At the r²SCAN level, Ag4PtPd4 (I4/mmm) (remark: without LO-TO splitting) shows a highest Γ-point phonon frequency of 176 1/cm.

According to GGA-PBEsol, KCN (potassium cyanide) (Pnma) has a lowest ω_opt(Γ) (< 0 if imaginary) of 20.28 1/cm.

According to r²SCAN, WTiGe2Si2 (F222) has a theoretical VBM–CBM gap of 0.00 eV.

According to r²SCAN, Ti6O (P-31m) (-1% uniaxial strain along [11-20]) has a unit-cell edge length a of 5.109 Å, a lattice constant c of 4.733 Å, a mass density of 4.741 g/cm³, a mean nearest-neighbour distance of 2.085 Å, a shortest bond length from Ti to its first coordination sphere of 2.077 Å and a longest Ti–neighbour distance in the first coordination sphere of 2.091 Å. Experimentally, unstrained Ti6O (P-31m) has a = 5.13, c = 4.74 Å (diffraction).

According to HSE, BaSr (Cmmm) has a theoretical VBM–CBM gap of 0.00 eV.

At the r²SCAN+rVV10 level, Pd2AgSn (P4/mmm) shows a formation enthalpy of -0.31 eV per atom.

According to DFT-LDA, Mg4SiGeO8 (F-43m) has a conduction-band effective mass of 0.37 m_e.

At the DFT-LDA level, Ga3PSb2 (P3m1) shows a mean atomic volume of 25.0 Å3/atom.

According to GGA-PBEsol, NbRh3Al2 (P4/mmm) has a formation enthalpy of -0.90 eV per atom.

According to r²SCAN+rVV10, Sn2Zr6O (Fm-3m) (on the lattice of Ti6Sn2O) has a density of electronic states g(E) within roughly 0.2 eV on either side of the Fermi level of 0.950 states/eV per atom.

At the r²SCAN level, ScGaO3 (R-3c) shows a lowest ω_opt(Γ) (< 0 if imaginary) of -240.1 1/cm, a mean clamped-ion dielectric constant of 4.525, a static refractive index n(0) averaged over directions of 2.127 and a birefringence Δn (ne − no) of -0.135.

According to r²SCAN, KNaO6At2 (R3) has a mean atomic volume of 16.1 Å3/atom.

At the GFN1-xTB (tight binding) level, SnGe8C3 (Pmm2) shows a theoretical VBM–CBM gap of 0.00 eV.

According to SOGGA11, Ga6Sr5Ba (Cm) has a mean atomic volume of 39.8 Å3/atom.

According to r²SCAN+SOC, Al5Ag (Pmmm) has a mean atomic volume of 16.2 Å3/atom.

According to GGA-PBEsol, WMoRh2 (Pmm2) has a formation enthalpy of -0.21 eV per atom.